Simulation summary

compound; symmetry; case; theory; average volume per atom [Å³/atom]; measured
La4N3; R-3m; -; r2SCAN+rVV10; 21.8; -
Ni5SiB; Cc; -; r²SCAN; 10.1; -
Zr2AlSi2; P4/mbm; -; r²SCAN; 17.2; -
Sr3Si4; Immm; -; r²SCAN; 25.5; -
Ca3PbTi4O12; Pm; -; r²SCAN; 11.5; -
SiSe; Pnma; -; r2SCAN+D4; 22.0; -
Ti4WIr3; Im-3m; -; r²SCAN; 15.0; -
Mg4ZnSe5; P21; -; HSE06; 25.7; -
ScInIrO6; P321; -; r²SCAN; 12.0; -
KTb2CuS4; Cmcm; -; r²SCAN; 22.9; volume = 22.82 Å³/atom (diffraction)
Pd3Te2; Cmcm; -; PBEsol; 19.2; -
Ho4CdS2; Cmcm; -; r²SCAN; 24.3; -
Ti36CS36; P-6m2; no spin; r²SCAN; 14.8; -
Fe2Co5Si; R-3m; -; revTPSS; 10.7; -
InSb; -; -; r2SCAN+rVV10; 34.8; volume = 33.85 Å³/atom (diffraction)
PbIBr2; C2/m; -; optB86b-vdW; 39.7; -
Na2Ti3O7; P21/m; -; r2SCAN+rVV10; 11.9; volume = 12.16 Å³/atom (diffraction)
Gd7Sc8OsO16; R3m; -; r²SCAN; 16.8; -
Cd2PCl2; P21/c; -; r2SCAN+rVV10; 23.8; volume = 23.90 Å³/atom (diffraction)
Y2SiP; Cmcm; -; r²SCAN; 22.5; -
Ca5ZnO6; C2/m; -; r²SCAN; 13.0; -
Ti4N5; I4/m; -; PBEsol; 10.0; -
Nb2Te2S; P21/m; -; r2SCAN+rVV10; 22.6; -
MgSb2Te4; R-3m; -; HSE06+D3; 28.9; -
Ba7Fe7F34; C2/m; -; r²SCAN; 15.1; -
Hf2TaSi2; P4/mbm; -; r²SCAN; 17.1; -
Mn2Fe3Ga3; C2/m; -; r²SCAN; 13.2; -
IrSi7O16; C2; -; r²SCAN; 15.3; -
LiAl5O8; P4332; -; HSE06; 8.8; -
La3Cu4Ge4; Immm; -; r2SCAN+rVV10; 20.0; -
Cr2Rh3; Cmcm; -; r2SCAN+rVV10; 13.4; -
Ca5P8; C2/m; -; r²SCAN; 22.5; -